DFT results

WS₂ (tungsten disulfide) [P6₃/mmc], ε_[1-100] = +1.5%, uniaxial
functional: DFT (LDA)
atomic volume: 17.2 Å^3/atom
measured: unstrained WS2 (P63/mmc): volume = 17.68 Å³/atom (diffraction)

zinc-blende ZnS [F-43m]
functional: HSE06@PBE
calculated smallest direct gap: 3.412 eV
measured: band gap = 3.68 eV (cubic, 298 K)

SiGe2C [P-4m2], +1.5% uniaxial strain along [100]
functional: GFN1-xTB (tight binding)
lowest zone-center optical phonon frequency (negative if imaginary): 84.92 1/cm

Sb4S3Te3 [P2/m]
functional: PBE+D3(BJ)
mean bond length between the Sb site and its 6 nearest neighbours: 2.929 Å

Y₂Sc₂AlIn₃N₈ [P2], ε_[001] = +1.5%, uniaxial
functional: DFT-r2SCAN
calculated band gap: 1.49 eV

HfWO₅ [Pmn2₁], ε_[100] = -1.5%, uniaxial
functional: DFT-PBEsol
strain energy per atom: 2.672 meV/atom
uniaxial stress (tension positive): -3.861 GPa

WSn₃O₈ [Pmmm], +1% (100) biaxial strain
functional: PET-OMAD-S (machine-learned potential)
strain energy per atom: 2.078 meV/atom
mean in-plane stress (negative in compression): 2.723 GPa

TiSi₂O₆ [C222], -0.75% (100) biaxial strain
functional: optB88-vdW
hole conductivity effective mass (directional harmonic mean): 2.005 m_0
strain energy per atom: 0.879 meV/atom
mean in-plane stress (negative in compression): -1.168 GPa